When Hf2Ta3 (C2/m) is calculated with MACE-MPA-0 (machine-learned potential), the formation enthalpy is 0.10 eV atom⁻¹.
We ran PET-OMAD-S (machine-learned potential) on Li2GeWO6 (#148) and found that its volume per atom is 9.5 Å³/atom.
Experiment gives SiO2 (amorphous) an electron affinity of 0.9 eV (298 K). When a (001)-oriented surface of stishovite (silica) (4.0 Å slab) is calculated with PBE, the electron affinity is 5.03 eV.
When the point defect Sb_Mg in CaMgF4 (calcium magnesium fluoride) (#65) (1 out of 4) is calculated with revPBE+D3(BJ), the cell spin magnetic moment is 1 μ_B and the largest atomic spin magnetic moment is 0.369 μ_B.
When HfTiZr2O8 (hafnium titanium zirconium oxide) (#21) is calculated with PBEsol, the static dielectric constant κ is 21.6.
We ran r²SCAN on SnSi4GeC6 (#8) and found that its volume per atom is 11.5 Å³/atom.
We ran PBE+D3(BJ) on a two-dimensional (2D) nanosheet of SbNbSe4 (#10) (layer count 1) and found that its work function Φ is 5.28 eV.
We ran r²SCAN on the (010) surface of TiWGa6 (C2/m) (3.8 Å film) and found that its electronic DOS in a window of about ±0.2 eV centered on the Fermi energy is 0.593 states/eV per atom.
Measurements on Cu0.8Au0.2 (alloy) find a mean surface energy of 1.16 J/m² (1123 K). We ran vdW-DF-C09 on a (10-11)-oriented surface of intermetallic AuCu4 (#166) (6.9 Å slab) (remark: doubtful: it includes the strain energy of another functional's geometry) and found that its surface energy γ is 1.91 J/m².
We ran r²SCAN on a (100)-oriented slab of intermetallic Fe2Co4Ni (slab thickness of about 10 Å, indexed in the ordered cell, Co atoms nearest the surface replaced with Pt) and found that its electronic DOS in a window of about ±0.2 eV centered on the Fermi energy is 0.785 states/eV per atom, its degree of spin polarisation around EF is -65.27 % and its largest atomic spin magnetic moment is 3.071 μ_B.
When a two-dimensional (2D) nanosheet of ordered InSe0.5S0.5 (#160) (2-layer slab) is calculated with optB88-vdW (remark: doubtful), the ionization energy is 5.96 eV.
When a (100)-oriented surface of γ-CuTi-type TiAg (8.6 Å slab) is calculated with LDA (remark: doubtful: it includes the strain energy of another functional's geometry), the surface energy γ is 2.03 J/m².
When a (11-20)-oriented surface of iron palladium (#166) (8.2 Å slab) is calculated with EAM (force field), the surface energy γ is 1.81 J/m².
When Mg substituting for Na in NaNCO (R3m) (1 in 8) is calculated with r²SCAN, the cell parameter a is 3.565 Å, the lattice parameter c is 14.73 Å, the average nearest-neighbor distance at the 6-coordinate dopant site is 2.155 Å and the relative change in volume per atom is -1.969 %.
When Cd0.5Zn0.5Se (alloy, F-43m) is measured, the band gap is 2.1 eV (experimental value quoted from Adachi's 2009 compilation). When ordered Cd0.5Zn0.5Se (#156) is calculated with HSE06@PBE, the theoretical largest eigenvalue gap in the neighborhood of the Fermi level is 1.876 eV and the theoretical gap between the highest occupied and lowest unoccupied levels is 1.876 eV.
We ran optB88-vdW on Li9P2N (#166) and found that its reciprocal of the direction-averaged inverse hole effective mass is 0.946 m0.
When a (100)-oriented surface of intermetallic CoCuAl (#107) (5.7 Å slab) is calculated with PBE, the mean nearest-neighbor separation is 2.435 Å, the film thickness t from the outermost nuclear positions is 4.176 Å and the shortest nearest-neighbor distance is 2.404 Å.
When Y3LuO6 (yttrium lutetium oxide) (#146) is calculated with PBE (remark: doubtful), the reciprocal of the direction-averaged inverse hole effective mass is 2.629 m0.
We ran SevenNet-l3i5 (machine-learned potential) on the (100) surface of HInO2 (Pmn21) (8.3 Å film) and found that its surface energy γ is 1.18 J/m².
We ran PBEsol on the (010) surface of Y2GaSn2As (Amm2) (4.4 Å film) and found that its work function Φ is 3.38 eV.
When hafnium silicate (#141) is calculated with r²SCAN, the theoretical min. direct gap is 6.139 eV.
When the point defect Ge_Al in HfNbAlC (hafnium niobium aluminum carbide) (#164) (1 out of 8) is calculated with r²SCAN+SOC, the electronic DOS in a window of about ±0.4 eV centered on the Fermi energy is 0.322 states/eV per atom.
When the point defect Co_Mg (4-fold site) in Mg2AlN2I (#119) (1 out of 10) is calculated with HSE06, the theoretical largest eigenvalue gap in the neighborhood of the Fermi level is 2.504 eV, the theoretical gap between the highest occupied and lowest unoccupied levels is 2.504 eV, the cell spin magnetic moment is 3 μ_B and the largest atomic spin magnetic moment is 2.575 μ_B.
When Sn2Ge3SeTe4 (#8) is calculated with PBEsol, the formation enthalpy is -0.18 eV atom⁻¹.